We ran r2SCAN+D3(BJ) on C<sub>6</sub>H<sub>15</sub>Cl<sub>3</sub>CuN<sub>2</sub>O (Pna2<sub>1</sub>, #33) (at 0.5 GPa) and found that its largest spin moment on one atom is 0.633 μB.
When In<sub>4</sub>ScY<sub>3</sub> (Im-3m, #229) is calculated with PBEsol, the volume is 24.6 Å³ per atom.
When ordered Rb0.5Li0.5HBrCl (C2, monoclinic) (67% unlike-species pairs, C2 ordering) is calculated with r²SCAN, the calculated band gap is 5.21 eV.
When LuScC3N6 (Cm) is calculated with r²SCAN, the density is 4.444 g/cm³, the mean distance to the nearest neighbour is 1.408 Å, the lattice constant a is 13.83 Å, the lattice constant b is 3.605 Å, the lattice constant c is 5.123 Å and the β of the conventional cell is 95.67 °.
When hafnium germanate (C2/m, #12) is calculated with r²SCAN, the density is 6.867 g/cm³, the lattice constant a is 11.89 Å, the lattice constant b is 3.854 Å, the lattice constant c is 7.145 Å, the β of the conventional cell is 111.4 ° and the mean distance from the Hf site to its 6 nearest neighbours is 2.077 Å.
When stannite-type Cu<sub>2</sub>GeHgS<sub>4</sub> (-1% biaxial strain in the (100) plane) is calculated with HSE06, the volume is 20.0 Å³ per atom. As measured, unstrained Cu2GeHgS4 (I-42m) has a volume of 19.84 Å³/atom (diffraction).
When D022 Pt<sub>3</sub>V (-1.2% biaxial strain in the (001) plane) is calculated with PBEsol, the calculated band gap is 0.00 eV.
When Cu<sub>3</sub>NiPt<sub>2</sub> (Pmmm, #47) is calculated with PBEsol (remark: without LO-TO splitting), the top optical phonon is 247 cm⁻¹.
We ran SevenNet-l3i5 (machine-learned potential) on Li<sub>2</sub>NaRh<sub>3</sub>S<sub>6</sub> (R-3, #148) (-0.8% uniaxial strain along [0001]) and found that its volume is 16.8 Å³ per atom.
We ran LDA on CaAsS3 (R-3) (remark: doubtful: it includes the strain energy of another functional's geometry) and found that its energy of formation is -0.94 eV per atom.
We ran PBEsol on LaRuIrAsP (C2221) and found that its calculated band gap is 0.00 eV.
When HfMo<sub>2</sub>O<sub>10</sub>Sn (P-1, #2) is calculated with r2SCAN+D3(BJ) (remark: doubtful), the hole mass (harmonic mean over directions) is 2.773 m_e.
When Br<sub>6</sub>PdTe<sub>2</sub> (P-1, #2) is calculated with r2SCAN+D3(BJ) (remark: doubtful), the hole mass (harmonic mean over directions) is 1.744 m_e.
When LuFeNS (P4/mmm) is calculated with PBEsol+SOC (remark: not the ground state), the density of states within about 0.2 eV of the Fermi level is 0.951 states/eV per atom, the largest spin moment on one atom is 2.955 μB and the largest orbital moment on one atom, in size is 0.077 μB.
When FeMn<sub>2</sub>Ni<sub>2</sub>Pt (P4mm, #99) is calculated with optB88-vdW, the density of states within about 0.2 eV of the Fermi level is 0.737 states/eV per atom, the spin polarisation near the Fermi level is -45.46 % and the largest spin moment on one atom is 3.466 μB.
When AsBaCdF (P4/nmm, #129) (-0.75% uniaxial strain along [001]) is calculated with PBEsol (remark: without LO-TO splitting), the top optical phonon is 253 cm⁻¹.
When CeSn (P6<sub>3</sub>/mmc, #194) is calculated with WC (remark: doubtful: it includes the strain energy of another functional's geometry), the energy relative to the I41/amd structure is 315.7 meV/atom.
We ran r²SCAN on Au<sub>3</sub>Ba<sub>2</sub>Se<sub>2</sub>Te<sub>2</sub> (I4/mmm, #139) and found that its volume is 32.9 Å³ per atom.
We ran SevenNet-0 (machine-learned potential) on CoFeNi<sub>5</sub>Pd<sub>4</sub> (Cm, #8) (+1.5% biaxial strain in the (001) plane) and found that its volume is 12.8 Å³ per atom.
We ran PET-MAD-S 1.6 (machine-learned potential) on Fr<sub>4</sub>MgP<sub>2</sub> (R-3m, #166) (remark: without LO-TO splitting) and found that its top optical phonon is 474 cm⁻¹.
We ran PBEsol on LaRuSi<sub>2</sub> (Cmcm, #63) (on the lattice of LaFeSi2) and found that its mean distance to the nearest neighbour is 2.519 Å and its mean distance from the Ru site to its 4 nearest neighbours is 2.330 Å.
When CaS<sub>3</sub>Sn<sub>2</sub> (P-3m1, #164) (at 4.5 GPa) is calculated with HSE06, the lattice constant a is 4.000 Å, the lattice constant c is 9.900 Å, the density is 4.522 g/cm³, the mean distance to the nearest neighbour is 2.822 Å, the shortest distance from Ca to its first shell of neighbours is 2.799 Å and the longest distance from Ca to its first shell of neighbours is 2.799 Å.
When IrLaPb<sub>2</sub> (Cmcm, #63) is calculated with r2SCAN+rVV10+SOC (remark: doubtful: it includes the strain energy of another functional's geometry), the energy of formation is -0.41 eV per atom.
We ran PBEsol on Co<sub>3</sub>Ni<sub>2</sub>PdPt<sub>2</sub> (Pmmm, #47) (remark: doubtful: two programs disagree under PBEsol) and found that its extinction coefficient at 589 nm is 4.840.
We ran PBEsol on TiNbAl6 (Cmme) (at 8 GPa) and found that its reflectance at 589 nm is 51.23 %, its extinction coefficient at 589 nm is 2.642, its refractive index at 193 nm is 1.204 and its extinction coefficient at 193 nm is 3.241.
We ran r2SCAN+D3(BJ) on IOTl (Pmmn, #59) and found that its volume is 26.0 Å³ per atom.
When ordered BaI<sub>1.5</sub>Br<sub>0.5</sub> (P-3m1, #164) is calculated with SCAN0, the calculated band gap is 4.66 eV.
We ran r²SCAN on SnSi6C3Ge4 (Imm2) and found that its energy of formation is 0.32 eV per atom.
We ran PBEsol on AsIr<sub>2</sub>S<sub>2</sub>Sb (P2<sub>1</sub>, #4) and found that its volume is 17.2 Å³ per atom.
We ran LDA on FeNiSn (F-43m, #216) and found that its density of states within about 0.2 eV of the Fermi level is 1.777 states/eV per atom, its mean Fermi velocity is 1.719 10⁵ m/s, its spin polarisation near the Fermi level is -75.79 % and its largest spin moment on one atom is 2.754 μB.
We ran PBEsol on Nb6PdGa (P-3) and found that its density of states within about 0.4 eV of the Fermi level is 1.014 states/eV per atom and its energy relative to the Pm-3 order is -21.51 meV/atom.
We ran MS2 on InAlPSb (Pmc21) (remark: doubtful) and found that its mean electron mass is 0.28 electron masses.